Calculated properties

At the HSE06@PBE level, the (11-20) surface of Zn2PI (P3m1) (8.1 Å film) shows a computed smallest valence-to-conduction band gap at the same k-point of 2.835 eV.
At the PBE0+D3(BJ) level, a freestanding sheet of Sc₂F₃Br₃ (R3, No. 146) (layer number N = 1) shows a computed smallest valence-to-conduction band gap at the same k-point of 5.422 eV.
According to HSE06@PBE, a freestanding sheet of Sb₂S₃ (C2/m, No. 12) (layer number N = 1) has a computed smallest valence-to-conduction band gap at the same k-point of 1.966 eV. Measurements on bulk Sb2S3 (Pnma) find a smallest direct gap of 1.72 eV (single crystal, optical absorption).
According to DFT-LDA, the (112̄0) surface of ordered MgS₀.₂₅Se₀.₇₅ (R3m, No. 160) (t_film = 10.3 Å) has a computed smallest valence-to-conduction band gap at the same k-point of 2.732 eV.
According to vdW-DF-cx, the (001) surface of low cristobalite (SiO₂) (t_film = 7.1 Å) has a computed smallest valence-to-conduction band gap at the same k-point of 3.511 eV. Experimentally, bulk SiO2 (P42/mnm) has an optical gap of 8.75 eV (single crystal, 290 K, optical absorption threshold).
According to GGA-PBE, the (001) surface of trirutile TiLi₂F₆ (t_film = 4.5 Å) has a computed smallest valence-to-conduction band gap at the same k-point of 4.722 eV.
According to GGA-PBEsol, the (112̄0) surface of Cd₂PI (P3m1, No. 156) (t_film = 10.9 Å) has a computed smallest valence-to-conduction band gap at the same k-point of 0.978 eV.
According to GGA-PBE, the (010) surface of ordered Hf₀.₅Zr₀.₅O₂ (Pmmn, No. 59) (t_film = 8.9 Å) has a computed smallest valence-to-conduction band gap at the same k-point of 3.125 eV.
According to HSE06@PBE, AlIn₂P₃ (I4̄m2, No. 119) has a computed smallest valence-to-conduction band gap at the same k-point of 2.108 eV.
According to GGA-PBEsol, the (110) surface of ordered Sc₀.₈Al₀.₂N (I4/m, No. 87) (t_film = 19.6 Å) has a computed smallest valence-to-conduction band gap at the same k-point of 0.493 eV.
At the HSE06@PBE level, a freestanding sheet of 1T-SnSe₂ (P3̄m1, No. 164) (5 layers thick) shows a computed smallest valence-to-conduction band gap at the same k-point of 1.444 eV. In the lab, bulk SnSe2 (CdI2 type (C6), P-3m1) shows a smallest direct gap of 1.62 eV (direct transition, optical absorption).
According to HSE06@PBE, a (100) surface slab of NaHS (film thickness ~11 Å, plane indexed on the ordered lattice) has a computed smallest valence-to-conduction band gap at the same k-point of 4.101 eV.
At the LAK level, CuPt-ordered InAlP2 (R3m) shows a computed smallest valence-to-conduction band gap at the same k-point of 2.468 eV. When Al0.5In0.5P (alloy, F-43m) is measured, the smallest direct gap is 2.69 eV (film, 5 K).
According to HSE06@PBE, the (112̄0) surface of rhombohedral NbNaO₃ (R3c, No. 161) (t_film = 10.8 Å) has a computed smallest valence-to-conduction band gap at the same k-point of 4.530 eV. Experiment gives bulk NbNaO3 (Pbcm) a smallest direct gap of 4.45 eV (295 K, spectroscopic ellipsometry).
At the r²SCAN level, the (112̄0) surface of ZrSrO₂ (R3m, No. 160) (t_film = 7.3 Å) shows a computed smallest valence-to-conduction band gap at the same k-point of 0.204 eV.
According to PBE0@PBE, the (101̄0) surface of bromellite (BeO) (t_film = 4.7 Å) has a computed smallest valence-to-conduction band gap at the same k-point of 7.769 eV. When bulk BeO (P63mc) is measured, the band gap is 10.6 eV.